Computed values

Formula & Space group & Case & Functional & Remark & Highest Γ-point phonon frequency [1/cm] & measured \\
\hline
PbNbP$_2$O$_8$ & C2/m & - & r2SCAN & without LO-TO splitting & 1177 & - \\
In$_2$SnPb & I$\bar{4}$m2 & +2% [010] uniaxial strain & r2SCAN & without LO-TO splitting & 96 & - \\
ordered GaP$_{0.4}$Sb$_{0.6}$ & I$\bar{4}$m2 & - & PET-MAD-S 1.6 (machine-learned potential) & without LO-TO splitting & 338 & - \\
K$_2$CuBr & Cmcm & - & PET-MAD-S 1.6 (machine-learned potential) & without LO-TO splitting & 224 & - \\
B4PBiSb2 & R3m & - & N12 & without LO-TO splitting & 732 & - \\
VSn$_2$S$_3$Se$_3$ & R3 & under biaxial strain of +1.2% in the (0001) plane & r2SCAN+D3(BJ) & without LO-TO splitting & 350 & - \\
Zn$_4$Si & Im$\bar{3}$m & - & PBEsol & without LO-TO splitting & 378 & - \\
CdY$_2$PbO$_6$ & R3 & - & HSE06 & without LO-TO splitting & 584 & - \\
selenium & P3$_1$21 & [11$\bar{2}$0], [0001] shear strain component = +0.75% & rev-vdW-DF2 & without LO-TO splitting & 197 & unstrained Se (trigonal selenium, P3121): highest zone-centre phonon 237 cm⁻¹ (single crystal, A1, Raman) \\
ordered Sr$_{0.75}$Ca$_{0.25}$O & Pm$\bar{3}$m & -0.5% [001] uniaxial strain & PBEsol & without LO-TO splitting & 344 & - \\
CsCl-type ScPd & - & - & PBEsol & without LO-TO splitting & 168 & - \\
Cu$_2$HgGeSe$_2$Te$_2$ & Fmm2 & under biaxial strain of +1.6% in the (010) plane & PET-OMAD-S (machine-learned potential) & without LO-TO splitting & 225 & - \\
SrHOBr & P6$_3$mc & - & HSEsol+SOC & without LO-TO splitting & 3772 & - \\
K$_2$BeGeTe$_4$ & I$\bar{4}$ & - & PBEsol & without LO-TO splitting & 461 & - \\
Cd$_3$Sn$_3$S$_2$Se$_4$ & P$\bar{3}$m1 & with the lattice vectors of Pb$_3$Sn$_3$S$_2$Se$_4$ & PBEsol & without LO-TO splitting & 184 & - \\
Al$_6$P$_5$As & C222 & at p = 1 GPa & PBEsol & without LO-TO splitting & 447 & - \\
Sr$_4$SnTe$_5$ & I4/mmm & -0.75% [001] uniaxial strain & PBEsol & without LO-TO splitting & 146 & - \\
FrYSe$_2$ & R$\bar{3}$m & -1.6% [11$\bar{2}$0] uniaxial strain & HSE06 & without LO-TO splitting & 206 & - \\
Ca$_2$RhCuGa & Imm2 & at p = 1 GPa & r2SCAN & without LO-TO splitting & 235 & - \\
SiGe9 & Cm & - & r2SCAN & without LO-TO splitting & 391 & - \\
CuBS$_2$ & I$\bar{4}$2d & under biaxial strain of +0.75% in the (100) plane & r2SCAN & without LO-TO splitting & 647 & - \\
GaAl2N3 & P-3m1 & - & r2SCAN & without LO-TO splitting & 793 & - \\
RbBa2TlI6 & R3 & - & PBEsol & without LO-TO splitting & 102 & - \\
Ti$_3$Si & I4/mmm & with the lattice vectors of Ti$_3$Ge & PBEsol & without LO-TO splitting & 322 & - \\
Ca$_2$LaTaO$_6$ & R$\bar{3}$ & - & r2SCAN+D3(BJ)-ATM & without LO-TO splitting & 770 & - \\
In4As3Sb & R3m & - & GFN1-xTB (tight binding) & without LO-TO splitting & 228 & - \\
WZnAl$_2$ & I$\bar{4}$m2 & under biaxial strain of +1% in the (001) plane & PET-OMat-S (machine-learned potential) & without LO-TO splitting & 329 & - \\
Na$_2$ZnGeSeS$_3$ & Cm & with the lattice vectors of Na$_2$ZnSnSeS$_3$ & r2SCAN & without LO-TO splitting & 353 & - \\
graphite (C) & P63/mmc & +1.2% shear strain between [11-20] and [0001] & BEEF-vdW & doubtful: it relaxed to a cell whose proportions differ from the given one's by over 8%; without LO-TO splitting & 1568 & unstrained C (P63/mmc): highest zone-centre phonon 1338 cm⁻¹ (polycrystal, UV Raman) \\
SrAlF$_6$ & Fm$\bar{3}$m & under biaxial strain of +1.2% in the (001) plane & HSE06 & without LO-TO splitting & 592 & - \\
silica & P2$_1$/c & - & HSE06 & without LO-TO splitting & 1234 & SiO2 (rutile (stishovite), P42/mnm): highest zone-centre phonon 967 cm⁻¹ (Raman scattering) \\
Al6PAs2Sb3 & P3m1 & - & PET-OMat-S (machine-learned potential) & without LO-TO splitting & 410 & - \\